| crystal | symmetry | system | method | result | lab value |
|---|---|---|---|---|---|
| CaRh2GaSi | I4mm | under an applied pressure of 10 GPa | PET-OMat-S (machine-learned potential) | lowest optical phonon at the zone centre (negative if imaginary) 159.5 cm⁻¹ | - |
| MgWSe4 | P2/c | - | DFT-LDA | lowest optical phonon at the zone centre (negative if imaginary) 32.95 cm⁻¹ | - |
| Zn3CdS4 | Amm2 | - | Stillinger-Weber (force field) | lowest optical phonon at the zone centre (negative if imaginary) 36.54 cm⁻¹ | - |
| TlMnF6 | R-3 | constrained to the TlCoF6 lattice | PET-OMat-S (machine-learned potential) | lowest optical phonon at the zone centre (negative if imaginary) -573.1 cm⁻¹ | - |
| Ag2CuSbS4 | I-42m | - | PET-OMAD-S (machine-learned potential) | lowest optical phonon at the zone centre (negative if imaginary) 45.63 cm⁻¹ | - |
| Zr2Mo3N5 | P-6m2 | - | DFT (PBEsol) | lowest optical phonon at the zone centre (negative if imaginary) 85.54 cm⁻¹; resistivity from phonons at 300 K (in the basal plane) 31.32 μΩ cm; resistivity from phonons at 300 K (along c) 151.5 μΩ cm; electron-phonon coupling constant λ 0.453; electrons' mean free path at 300 K 4.375 nm | - |
| In3Al2P2Sb3 | R3m | - | GAM | lowest optical phonon at the zone centre (negative if imaginary) 32.67 cm⁻¹ | - |
| NbAs2 (niobium diarsenide) | C2/m | +3% (100) biaxial strain, out-of-plane dimension fixed | PET-OMat-S (machine-learned potential) | lowest optical phonon at the zone centre (negative if imaginary) 112.6 cm⁻¹ | - |
| Ti2GaN | R-3m | - | PET-OMAD-S (machine-learned potential) | lowest optical phonon at the zone centre (negative if imaginary) 132.4 cm⁻¹ | - |
| Al6P3SbAs2 | Cm | - | MACE-MPA-0 (machine-learned potential) | lowest optical phonon at the zone centre (negative if imaginary) 66.16 cm⁻¹ | - |
| SrPt2Cd3 | P6/mmm | - | DFT (PBEsol) | lowest optical phonon at the zone centre (negative if imaginary) 54.66 cm⁻¹ | - |
| ScY4N5 | I4/m | - | PET-MAD-S 1.6 (machine-learned potential) | lowest optical phonon at the zone centre (negative if imaginary) -59.47 cm⁻¹ | - |
| MnRh2Ga | Fm-3m | +1.5% uniaxial strain along [001], other dimensions held | hybrid DFT (HSE06) | lowest optical phonon at the zone centre (negative if imaginary) 180.5 cm⁻¹ | - |
| Sr2Ca2SbBiO | I4mm | -2% uniaxial strain along [001] | DFT (r2SCAN) | lowest optical phonon at the zone centre (negative if imaginary) 66.22 cm⁻¹ | - |
| stannite Cu2CdSiTe4 | I-42m | +1% biaxial strain parallel to (110) | DFT (r2SCAN) | lowest optical phonon at the zone centre (negative if imaginary) 45.46 cm⁻¹ | - |
| ZrOHI | R-3m | - | HSE06+D3(BJ) | lowest optical phonon at the zone centre (negative if imaginary) 62.24 cm⁻¹ | - |
| W3S8O | Cmmm | - | vdW-DF-cx | lowest optical phonon at the zone centre (negative if imaginary) -456.3 cm⁻¹ | - |
| W4Al3 | I4/mmm | - | DFT (PBEsol) | lowest optical phonon at the zone centre (negative if imaginary) 86.00 cm⁻¹; resistivity from phonons at 300 K (in the basal plane) 54.87 μΩ cm; resistivity from phonons at 300 K (along c) 215.0 μΩ cm; electron-phonon coupling constant λ 0.996; electrons' mean free path at 300 K 6.422 nm | - |
| VTaCSe2 | P3m1 | +1.5% biaxial strain in the (11-20) plane | rVV10 | lowest optical phonon at the zone centre (negative if imaginary) 96.84 cm⁻¹ | - |
| BaHBrCl | Pm | +1% (001) biaxial strain, out-of-plane dimension fixed | DFT (PBEsol) | lowest optical phonon at the zone centre (negative if imaginary) 43.98 cm⁻¹; mean electronic relative permittivity 3.283; long-wavelength refractive index (mean over directions) 1.812 | - |
| MgSn4SeTe4 | I4mm | - | DFT (PBEsol) | lowest optical phonon at the zone centre (negative if imaginary) -35.62 cm⁻¹ | - |
| 2H-tantalum disulfide | - | -1.5% biaxial strain parallel to (0001) | rVV10 | lowest optical phonon at the zone centre (negative if imaginary) 24.95 cm⁻¹ | - |
| Cu3Au-type Pd3Sn | - | - | DFT-LDA | lowest optical phonon at the zone centre (negative if imaginary) 116.4 cm⁻¹ | - |
| WCo2Ni | P4/mmm | constrained to the TiCo2Ni lattice | MACE-MPA-0 (machine-learned potential) | lowest optical phonon at the zone centre (negative if imaginary) 128.3 cm⁻¹ | - |
| RbY2TlSe4 | P-6m2 | - | DFT (PBEsol) | lowest optical phonon at the zone centre (negative if imaginary) 37.93 cm⁻¹; mean electronic relative permittivity 6.862; long-wavelength refractive index (mean over directions) 2.620; birefringence (extraordinary less ordinary index) -0.167 | - |
| Sc2ZrTiCu8 | I4/mmm | on the lattice of Sc2ZrTiAg8 | DFT (PBEsol) | lowest optical phonon at the zone centre (negative if imaginary) 31.95 cm⁻¹ | - |
| Ta3Ga | Pmmn | - | DFT (PBEsol) | lowest optical phonon at the zone centre (negative if imaginary) -77.12 cm⁻¹ | - |
| TiSe (titanium monoselenide) | P-6m2 | constrained to the TiS lattice | hybrid DFT (HSE06) | lowest optical phonon at the zone centre (negative if imaginary) 365.9 cm⁻¹ | - |
| SrTiO3 | P21/m | +1.5% uniaxial strain along [001] | DFT (r2SCAN) | lowest optical phonon at the zone centre (negative if imaginary) 61.66 cm⁻¹; mean electronic relative permittivity 3.338; long-wavelength refractive index (mean over directions) 1.827 | unstrained SrTiO3 (Pm-3m): electronic permittivity 5.8 (powder, infrared reflectivity fit); unstrained SrTiO3 (phase not stated): refractive index 2.38 (4.2 to 300 K) |
| Y3RuNi2 | P4/mmm | - | MACE-MPA-0 (machine-learned potential) | lowest optical phonon at the zone centre (negative if imaginary) 56.23 cm⁻¹ | - |
| 3R-gallium selenide | - | ε = +2% along [1-100], all other strain components zero | rVV10 | lowest optical phonon at the zone centre (negative if imaginary) 54.08 cm⁻¹ | - |
| MnSeF | P3m1 | - | r2SCAN+rVV10 | lowest optical phonon at the zone centre (negative if imaginary) 151.6 cm⁻¹ | - |